With DFT (PBEsol), we obtain for Al2Fe2Co (C2/m, no. 12) a calculated band gap of 0.0 eV.

Calculations on InGaS2 (R3m, no. 160) with r2SCAN+rVV10 yield a calculated band gap of 1.3 eV.

Experimentally, GaSe (P63/mmc) has an optical gap of 3.3 eV (nanostructure, 1 layer, cathodoluminescence). Calculations on a two-dimensional structure of beta-GaSe (3L) with HSE06@PBE yield a calculated band gap of 2.0 eV.

As measured, Si0.5Ge0.5 (alloy, amorphous) has an optical gap of 1.45 eV (film, hydrogenated a-Si,Ge:H, about 50 at.% Ge, glow discharge, Tauc plot). Calculations on zinc-blende SiGe with LAK yield a calculated band gap of 1.1 eV.

With r2SCAN meta-GGA, we obtain for the (11-20) GaAlNP surface (P3m1, no. 156) (3.5 Å thick) a calculated band gap of 2.9 eV.

Calculations on a sheet of MgGeSi2O6 (R3) (2 layers) with HSE06@PBE yield a calculated band gap of 3.3 eV.

With DFT (PBEsol), we obtain for the (100) surface of AlWMo (I4mm) (4.8 Å film) a calculated band gap of 0.0 eV.

Calculations on NiCoAl4 (I422, no. 97) with DFT (PBE) yield a calculated band gap of 0.0 eV.

Experiment gives bulk AlSb (cubic, F-43m) a band gap of 1.62 eV (298 K). With DFT (PBEsol), we obtain for the (110) AlSb surface (8.7 Å thick) a calculated band gap of 0.6 eV.

With RPBE+D3, we obtain for Al2GaP2As (Imm2) a calculated band gap of 1.6 eV.

With DFT-LDA, we obtain for Sn8Sb4BrCl3 (R-3m, no. 166) a calculated band gap of 0.0 eV.

With HSE06@PBE, we obtain for BiSbSTe2 (R3m, no. 160) a calculated band gap of 0.2 eV.

With HSE03, we obtain for W3MoS2O6 (Cm) a calculated band gap of 1.2 eV.

In the lab, Ga2PAs (alloy, F-43m) shows a band gap of 2.0 eV (300 K). Calculations on CuPt-ordered Ga2PAs (R3m, no. 160) with HSE06@PBE yield a calculated band gap of 1.8 eV.

Calculations on a two-dimensional structure of MoSTe (P63mc, no. 186) (3L) with DFT-LDA yield a calculated band gap of 0.0 eV.

With HSE06@PBE, we obtain for AsP2N5 (Cm) a calculated band gap of 3.9 eV.